{"formula": "Pt2ZrO6", "sg": "P42/mnm", "xc": "r²SCAN", "E_f [eV atom⁻¹]": -1.60}
{"formula": "cubic BeRuSnTi", "sg": "F-43m, No. 216", "xc": "r²SCAN", "E_f [eV atom⁻¹]": -0.24}
{"formula": "Ca6C3N2", "sg": "Ibca", "xc": "HSE06", "E_f [eV atom⁻¹]": -0.18}
{"formula": "orthorhombic MnS2Zn", "sg": "Pmc21, No. 26", "xc": "HSE06", "E_f [eV atom⁻¹]": -1.08}
{"formula": "InAlSb2", "sg": "R3m", "xc": "r2SCAN+rVV10", "E_f [eV atom⁻¹]": -0.20}
{"formula": "BeInAlS4", "sg": "I-4", "xc": "r²SCAN", "E_f [eV atom⁻¹]": -1.06}
{"formula": "CaWN2", "sg": "I-42d", "xc": "r²SCAN", "E_f [eV atom⁻¹]": -0.64}
{"formula": "chalcopyrite GeMgP2", "xc": "r²SCAN", "E_f [eV atom⁻¹]": -0.40}
{"formula": "orthorhombic FIOSn2", "sg": "Cccm, No. 66", "xc": "MS2", "E_f [eV atom⁻¹]": -1.34}
{"formula": "tetragonal N13Sc12Zn", "sg": "I4/m, No. 87", "xc": "r²SCAN", "E_f [eV atom⁻¹]": -1.95}
{"formula": "Fe3CoGe4", "sg": "R3", "xc": "r²SCAN", "E_f [eV atom⁻¹]": 0.08}
{"formula": "tetragonal ordered CdTe0.5Se0.5", "sg": "I-42d, No. 122", "xc": "r2SCAN+rVV10", "E_f [eV atom⁻¹]": -0.62}
{"formula": "InGe2SbTe6", "sg": "R3", "xc": "r2SCAN+rVV10", "E_f [eV atom⁻¹]": -0.19}
{"formula": "monoclinic CuGe2O6Pb", "sg": "P21/c, No. 14", "xc": "r2SCAN+U", "E_f [eV atom⁻¹]": -1.58}
{"formula": "cubic ordered CdSe0.25S0.75", "sg": "P-43m, No. 215", "xc": "HSE06", "E_f [eV atom⁻¹]": -0.77}
{"formula": "trigonal Al2O13Si2Ti2Zr", "sg": "P312, No. 149", "xc": "r²SCAN", "E_f [eV atom⁻¹]": -3.24}
{"formula": "orthorhombic BeMg2Rh3", "sg": "Cmmm, No. 65", "xc": "r²SCAN", "E_f [eV atom⁻¹]": -0.45}
{"formula": "LiLuMo3O8", "sg": "P63mc", "xc": "r2SCAN+U", "E_f [eV atom⁻¹]": -2.35}
{"formula": "BaLa2O2F4", "sg": "I4/mmm", "xc": "r²SCAN", "E_f [eV atom⁻¹]": -4.15}
{"formula": "PbMnGeO5", "sg": "Pbam", "xc": "r2SCAN+U", "E_f [eV atom⁻¹]": -1.71}
{"formula": "tetragonal BeF4MoO", "sg": "P4/n, No. 85", "xc": "r2SCAN+U+rVV10", "E_f [eV atom⁻¹]": -2.91}
{"formula": "triclinic C5Ga2Mg2N10", "sg": "P-1, No. 2", "xc": "r2SCANh", "E_f [eV atom⁻¹]": -0.32}
{"formula": "NaInGeO4", "sg": "Pnma", "xc": "HSE06", "E_f [eV atom⁻¹]": -1.77}
{"formula": "cubic CSY2", "sg": "Fd-3m, No. 227", "xc": "HSE06", "E_f [eV atom⁻¹]": -1.44}
{"formula": "trigonal Al4LaNaSi4", "sg": "P-3m1, No. 164", "xc": "PBEsol", "E_f [eV atom⁻¹]": -0.20}
{"formula": "HfIr", "sg": "Cmcm", "lab value": "HfIr (phase not stated): formation enthalpy -196.1 kJ/mol, or -1.016 eV/atom (crystal structure not reported)", "xc": "r²SCAN", "E_f [eV atom⁻¹]": -1.00}
{"formula": "Fe5Co6Al", "sg": "Immm", "xc": "r²SCAN", "E_f [eV atom⁻¹]": -0.28}
{"formula": "monoclinic GeO8Pt3", "sg": "C2/m, No. 12", "xc": "HSE06", "E_f [eV atom⁻¹]": -0.79}
{"formula": "triclinic Bi6O24PaSbSr8", "sg": "P-1, No. 2", "xc": "HSE06", "E_f [eV atom⁻¹]": -2.11}
{"formula": "Zr2H3Se", "sg": "P-3m1", "xc": "PBEsol", "E_f [eV atom⁻¹]": -0.84}
{"formula": "β-AlLi", "sg": "Fd-3m, No. 227", "lab value": "formation enthalpy -48.6 kJ/mol (experimental value quoted from Barin's thermochemical tables)", "xc": "r²SCAN", "E_f [eV atom⁻¹]": -0.19}
{"formula": "KAg2SbS4", "sg": "I222", "xc": "r²SCAN", "E_f [eV atom⁻¹]": -0.49}